Calculated properties

1. Cd2HfO4 in C2/m: DD-RSH-CAM computed smallest direct gap 4.334 eV
2. NaCuC2 in P4/mmm: DFT-r2SCAN harmonic average of the effective mass of holes over crystal directions 1.607 mₑ
3. MoRhAl in Imm2, on the lattice of MoRhCu: DFT-r2SCAN DOS within ~0.2 eV of E_F 0.594 states/eV per atom, average v_F 4.230 10⁵ m/s, free-carrier plasma energy averaged over all directions 5.068 eV, direction-averaged resistivity scaling figure of merit (ρ_0λ) 9.676 10⁻¹⁶ Ω m²
4. LaMg6Al2 in P4/mmm: DFT (LDA) (remark: doubtful) DOS within ~0.2 eV of E_F 0.394 states/eV per atom
5. BiSbF6 in Amm2: DFT-PBEsol relative permittivity ε_r (electronic contribution, averaged over directions) 3.653, isotropically averaged refractive index n(λ → ∞) 1.911
6. Cu2ZnI4 in P-42m: OFR2 harmonic average of the effective mass of holes over crystal directions 0.627 mₑ
7. RuPdAs in P4/nmm: DFT-r2SCAN mass per unit volume 9.938 g/cm³, ⟨d_NN⟩ 2.410 angstrom, length of lattice vector a 3.945 angstrom, c 6.065 angstrom, average distance from the Ru site to its 12 nearest neighbors 2.736 angstrom
8. Ga2AlNAs2 in I-4m2, at 10 GPa: SOGGA11 (remark: without LO-TO splitting) highest optical phonon frequency at Γ 502 cm⁻¹
9. VNi in Cmmm: DFT-HSE06 (remark: doubtful: it relaxed to a cell whose proportions differ from the given one's by over 8%) heat of formation -0.02 eV atom⁻¹
10. ZrNbW2Ge2 in P4mm: DFT (LDA) DOS within ~0.2 eV of E_F 0.600 states/eV per atom
11. SrMgZn4 in P6/mmm: PBEsol+D3 heat of formation -0.17 eV atom⁻¹
12. TaNiSi in F-43m, -2% biaxial strain in the (001) plane: DFT-PBEsol lowest zone-centre optic mode frequency (negative when imaginary) 233.4 cm⁻¹, e-ph resistivity at 300 K (I ∥ ab) 54.06 micro-ohm cm, 300 K lattice-scattering resistivity along c 59.90 micro-ohm cm, EPC constant λ 0.951, electron mean free path λ (300 K) 1.871 nm
13. WGe2 in I4/mmm, +1% uniaxial strain along [110], other dimensions held: PET-MAD-S 1.6 (machine-learned potential) lowest zone-centre optic mode frequency (negative when imaginary) 157.0 cm⁻¹
14. W2MoS5Te in Cm: PBEsol+DMFT highest long-lived on-site d-electron moment in the paramagnetic (PM) phase 0.090 Bohr magnetons, highest instantaneous on-site magnetic moment of the d electrons 1.730 Bohr magnetons
15. CaMgC3 in Pmn21: r²SCAN+D3(BJ)-ATM ε_s 11.9
16. Al3PAs2 in P3m1: DFT-PBEsol harmonic average of the effective mass of holes over crystal directions 0.274 mₑ, G_Hill 41.30 GPa, VRH Young's modulus 105.1 GPa, single-crystal elastic constant C11 140.0 GPa, single-crystal elastic constant C12 49.68 GPa
17. InGaAl4P2As4 in Cm, on the lattice of InGaAl4P2Sb4: PET-OMat-S (machine-learned potential) lowest zone-centre optic mode frequency (negative when imaginary) 71.44 cm⁻¹
18. BaScGeF in P4/nmm: DFT-PBEsol bulk modulus B 44 GPa
19. AgLaY in Cmcm, on the lattice of MgLaY: r²SCAN-L DOS within ~0.2 eV of E_F 1.282 states/eV per atom
20. ZrPtSe2Te2 in P3m1, -0.75% uniaxial strain along [11-20]: rVV10 (remark: without LO-TO splitting) highest optical phonon frequency at Γ 224 cm⁻¹
21. Al3As2Sb in P3m1, at 2 GPa: B3LYP computed E_gap 1.71 eV
22. Zr3SeS5 in R3: rVV10 lowest zone-centre optic mode frequency (negative when imaginary) 59.36 cm⁻¹
23. Cu5Si in P-62m, -3% uniaxial strain along [11-20]: mBEEF mean atomic volume 11.4 A^3/atom
24. alpha-ZrSi: DFT-HSE06 (remark: doubtful: it includes the strain energy of another functional's geometry) ΔE relative to Cmcm -3.68 meV/atom
25. TaCr2 in I41/amd: HSE12s mean atomic volume 13.4 A^3/atom; vs lab value: TaCr2 (P63/mmc): volume = 14.11 Å³/atom (diffraction)
26. SrSiO3 in R-3: rigid-ion Morse (force field) lowest zone-centre optic mode frequency (negative when imaginary) -63.51 cm⁻¹
27. Ti3Mo2Ge3C8 in P3m1: DFT-HSE06 DOS within ~0.4 eV of E_F 0.229 states/eV per atom
28. AgAlSn in F-43m: r²SCAN+rVV10 heat of formation 0.11 eV atom⁻¹
29. La6BiPSe4 in C2/m: PET-OMat-S (machine-learned potential) bulk modulus B 62 GPa
30. NiAuSn in I4/mmm, +0.75% uniaxial strain along [100]: DFT-PBEsol mean atomic volume 17.0 A^3/atom
31. AgMg2GaS4 in I-42m: SevenNet-0 (machine-learned potential) G_Hill 18.29 GPa, VRH Young's modulus 49.31 GPa, single-crystal elastic constant C11 68.99 GPa, single-crystal elastic constant C12 46.22 GPa, single-crystal elastic constant C13 46.75 GPa, single-crystal elastic constant C33 68.07 GPa
32. KAg3ZrSe4 in P-43m: PET-OMat-S (machine-learned potential) mean atomic volume 31.0 A^3/atom